According to r2SCAN+rVV10, CsTbSiS4 in P2_12_12_1, orthorhombic has an average volume per atom of 26.4 Å^3/atom. As measured, it has a volume of 26.80 Å³/atom (diffraction).

At the PBEsol level, ScZrN2 in P4/mmm, tetragonal shows an average volume per atom of 11.4 Å^3/atom.

At the HSEsol level, K2PdS2 in Immm, orthorhombic shows an average volume per atom of 23.4 Å^3/atom.

According to PBE, dizirconium trioxide (Zr2O3) in P4_2/nmc, tetragonal has an average volume per atom of 11.4 Å^3/atom.

According to PBE, LiNiSi2 in Fm-3m has an average volume per atom of 12.2 Å^3/atom.

According to r2SCAN, Li4SnS4 in P2221 has an average volume per atom of 20.3 Å^3/atom.

According to r2SCAN, RbLi(NO3)2 in C2, monoclinic has an average volume per atom of 14.5 Å^3/atom.

According to r2SCAN, UCo2Si2 in I4/mmm, tetragonal has an average volume per atom of 14.8 Å^3/atom.

According to r2SCAN+rVV10, GeAsF7 in R3m, rhombohedral has an average volume per atom of 16.5 Å^3/atom.

At the PBEsol level, Nb4Fe7Ge6 in Im-3m, cubic shows an average volume per atom of 13.1 Å^3/atom.

At the r2SCAN level, Fe4Co5Ge3 in Imm2, orthorhombic shows an average volume per atom of 11.5 Å^3/atom.

According to r2SCAN+rVV10, Mn3OsO6 in R3, rhombohedral has an average volume per atom of 10.6 Å^3/atom.

At the r2SCANh level, Lu4Hf3O12 in P-1, triclinic shows an average volume per atom of 12.6 Å^3/atom.

At the r2SCAN+U+rVV10 level, VBr3 in Ama2 shows an average volume per atom of 26.5 Å^3/atom.

At the r2SCAN level, Na2MnNiP2 in P4/nmm, tetragonal shows an average volume per atom of 17.4 Å^3/atom.

At the r2SCAN+rVV10 level, Hg2B2O5 in C2/c shows an average volume per atom of 14.1 Å^3/atom.

According to PBE, caesium auride (CsAu) in F-43m, cubic has an average volume per atom of 70.2 Å^3/atom. In the lab, CsAu (Pm-3m) shows a volume of 38.60 Å³/atom (293 K, diffraction).

At the r2SCAN level, ordered Cs0.5K0.5Sn in C2/c, monoclinic shows an average volume per atom of 45.5 Å^3/atom.

According to r2SCAN+rVV10, Pb2HgCl6 in P-1 has an average volume per atom of 25.7 Å^3/atom.

At the r2SCAN level, Ba2AsF in Pmmn shows an average volume per atom of 31.9 Å^3/atom.

According to PBE, vanadium oxymonochloride (VOCl) in Pmmn, orthorhombic has an average volume per atom of 18.8 Å^3/atom. When it is measured, the volume is 16.44 Å³/atom (diffraction).

At the r2SCAN+rVV10 level, tripotassium arsenide (K3As) in Fm-3m, cubic shows an average volume per atom of 31.9 Å^3/atom. Measurements on K3As (P63/mmc) find a volume of 36.99 Å³/atom (diffraction).

According to r2SCAN+rVV10, BaZnSi in P6_3/mmc, hexagonal has an average volume per atom of 26.5 Å^3/atom. Measurements on BaZnSi (P63/mmc) find a volume of 26.90 Å³/atom (diffraction).

According to r2SCAN, Li2OsZn3 in P-3m1, trigonal has an average volume per atom of 13.6 Å^3/atom.